We ran AM05 on rhombohedral GaAl2B2Sb5 (space group R3m, #160) (-0.5% uniaxial strain parallel to [0001]) and found that its average volume per atom is 24.4 Å^3/atom. When tetragonal Ti4AlGe (space group I422, #97) is calculated with hybrid DFT (HSE06), the average DOS within approximately ±0.2 eV of the Fermi level is 0.446 states/eV per atom, the Voigt–Reuss–Hill shear modulus is 86.80 GPa, the Hill Young's modulus E_H is 214.5 GPa, the elastic stiffness coefficient c11 is 208.3 GPa, the elastic stiffness coefficient c12 is 115.5 GPa and the elastic stiffness coefficient c13 is 68.68 GPa. We ran HSE06+BSE on tetragonal Zr3SiO8 (space group I-42m, #121) and found that its E_b (lowest direct exciton) is 0.736 eV, its lowest bright exciton energy is 5.408 eV and its index of refraction n at a wavelength of 589 nm accounting for electron-hole attraction is 2.195. When hexagonal ZrTiGe (space group P-62m, #189) is calculated with DFT (r2SCAN), the average volume per atom is 18.1 Å^3/atom. When LaPd2Si (space group R-3m) (on the lattice of LaPd2Ga) is calculated with DFT (LDA), the computed E_g is 0.00 eV. When trigonal Pb2BO3Br (space group P321, #150) is calculated with hybrid DFT (HSE06), the computed E_g is 4.28 eV. As measured, Pb2BO3Br (P321) has a band gap of 3.33 eV (UV absorption edge). When orthorhombic Na2AgBi (space group Cmcm, #63) is calculated with rev-vdW-DF2, the computed minimum direct energy gap is 0.561 eV. When Hf2Se3Te (space group Cm) is calculated with rev-vdW-DF2, the average DOS within approximately ±0.2 eV of the Fermi level is 0.088 states/eV per atom. When tetragonal SrMnRhP2 (space group I-4m2, #119) is calculated with DFT (PBEsol), the incompressibility is 91 GPa. When epsilon-InSe (pressure: 2 GPa) is calculated with rev-vdW-DF2, the frequency of the lowest Γ-point optical mode (negative values denote imaginary frequencies) is 25.32 cm-1, the average κ_L at 300 K is 5.282 W/m·K, the lattice thermal conductivity perpendicular to the c axis at 300 K is 6.726 W/m·K, the κ_ph ∥ c at 300 K is 2.394 W/m·K and the lattice thermal conductivity (κ_xx + κ_yy + κ_zz)/3 at 300 K with one isotope per element is 5.371 W/m·K. Experiment gives InSe (R3m) at ambient pressure a thermal conductivity of 0.76 W/(m K) (along c, 295 K, time-domain thermoreflectance). Experiment gives InSe (γ, R3m) at ambient pressure a thermal conductivity of 10.42 W/(m K) (in the basal plane) and a thermal conductivity of 8.5 W/(m K) (in the basal plane). We ran r2SCAN+D3(BJ)-ATM on tetragonal LiYTe2 (space group I41/amd, #141) and found that its average electron effective mass is 0.34 m_0. We ran DFT (PBEsol) on tetragonal Y3ScCu4 (space group P4/mmm, #123) (at the lattice parameters of Y3ScIr4) and found that its average DOS within approximately ±0.2 eV of the Fermi level is 0.647 states/eV per atom. We ran hybrid DFT (HSE06) on trigonal Cd6S3Se2Te (space group P31m, #157) and found that its computed E_g is 1.51 eV. We ran DFT (LDA) on monoclinic CaZnP (space group C2/m, #12) (+3% uniaxial strain parallel to [010]) and found that its average volume per atom is 20.0 Å^3/atom. We ran DFT (r2SCAN) on rhombohedral YNiAuZn (space group R3m, #160) and found that its a-axis length is 4.277 angstrom, its lattice parameter c is 13.87 angstrom, its calculated density is 9.295 g/cc, its mean nearest-neighbour (NN) spacing is 2.614 angstrom, its minimum distance from Ni to its nearest neighbors is 2.476 angstrom and its longest Ni bond length in the first coordination shell is 3.039 angstrom. When tetragonal Mg2ScAg (space group P4mm, #99) is calculated with PET-OMat-S (machine-learned potential), the elastic stiffness coefficient c44 is 40.30 GPa, the Poisson's ratio (Voigt–Reuss–Hill average) is 0.290, the longitudinal sound velocity v_l (polycrystalline) is 4.648 km s⁻¹, the polycrystalline shear wave velocity is 2.527 km s⁻¹ and the Debye temperature derived from elastic moduli is 303.4 K.